{"compound": "HgZn5S6", "space_group": "Pm, monoclinic", "method": "PET-OMat-S (machine-learned potential)", "lowest Γ-point phonon frequency excluding acoustic modes (imaginary reported as negative) [cm^-1]": 32.11}
{"compound": "ordered Sn0.125Si0.875", "space_group": "Pm, monoclinic", "system": "biaxially strained by -1% in the (001) plane", "method": "PET-MAD-S 1.6 (machine-learned potential)", "volume [Å^3/atom]": 21.5}
{"compound": "tetragonal LaC2", "space_group": "I4/mmm", "method": "PBE", "volume [Å^3/atom]": 17.1, "expt.": "volume 16.95 Å³/atom (diffraction)"}
{"compound": "Ag", "space_group": "Fm-3m", "method": "r²SCAN", "VRH Poisson's ratio": 0.367, "longitudinal sound speed in the polycrystalline material [km/s]": 3.750, "speed of sound (shear waves, polycrystal) [km/s]": 1.716, "Debye temperature derived from elastic moduli [K]": 222.7, "expt.": "Poisson's ratio 0.38 (fcc), longitudinal speed of sound 3.77 km/s (cubic, 0 K), transverse speed of sound 1.61 km/s (isotropic), Debye temperature 220 K (approximate, rounded value)"}
{"compound": "ordered Hf0.5Zr0.5N", "space_group": "P-6m2, hexagonal", "system": "biaxially strained by +2.4% in the (0001) plane", "method": "LAK", "volume [Å^3/atom]": 12.6}
{"compound": "hcp Li", "space_group": "P63/mmc", "method": "LDA", "N(E) within ~0.2 eV of E_F [states/eV per atom]": 0.483}
{"compound": "ordered Mg0.5Zn0.5O", "space_group": "Pm, monoclinic", "system": "biaxially strained by -1% in the (010) plane", "method": "PET-OMAD-S (machine-learned potential)", "volume [Å^3/atom]": 11.8}
{"compound": "bcc Ta", "method": "WC", "volume [Å^3/atom]": 17.8, "expt.": "volume 18.06 Å³/atom (diffraction)"}
{"compound": "hcp Au", "system": "biaxially strained by +1% in the (11-20) plane", "method": "EAM (force field)", "lowest Γ-point phonon frequency excluding acoustic modes (imaginary reported as negative) [cm^-1]": 43.09}
{"compound": "ordered BaCl0.4Br1.6", "space_group": "P4/n, tetragonal", "method": "PBEsol", "lowest Γ-point phonon frequency excluding acoustic modes (imaginary reported as negative) [cm^-1]": 39.74, "average high-frequency dielectric constant": 3.532, "orientationally averaged refractive index in the long-wavelength limit": 1.879, "n_e − n_o": -0.037}
{"compound": "HfSi5N8", "space_group": "I-4", "method": "PBE", "remark": "doubtful", "hole effective mass (harmonic mean over directions) [m0]": 2.157}
{"compound": "Ni4PtGe", "space_group": "P-6m2, hexagonal", "method": "PBEsol", "volume [Å^3/atom]": 11.9}
{"compound": "BaPbSn2F8", "system": "sheet, +1.5% biaxial strain in its plane", "method": "HSE06", "valence band maximum below the vacuum level [eV]": 6.78}
{"compound": "ordered Sn0.2Si0.8C", "space_group": "I-4m2, tetragonal", "system": "biaxially strained by -1.5% in the (001) plane", "method": "LDA", "computed smallest valence-to-conduction band gap at the same k-point [eV]": 1.232}
{"compound": "B1 AgBr", "system": "biaxially strained by +1% in the (111) plane", "method": "PW91", "conduction-band effective mass [m0]": 0.20, "expt.": "unstrained AgBr (Fm-3m): electron mass 0.2875 m_e (polaron mass, extrapolated to 0 K, cyclotron resonance)"}
{"compound": "ordered Mg0.25Cd0.5Zn0.25Se", "space_group": "Amm2, orthorhombic", "system": "-3.6% [100] uniaxial strain", "method": "PBEsol", "lattice constant a [Å]": 4.044, "b lattice parameter [Å]": 8.411, "lattice constant c [Å]": 12.15, "volumetric mass density [g cm⁻³]": 5.068, "average nearest-neighbour interatomic distance [Å]": 2.514, "d_min(Cd–first shell) [Å]": 2.606}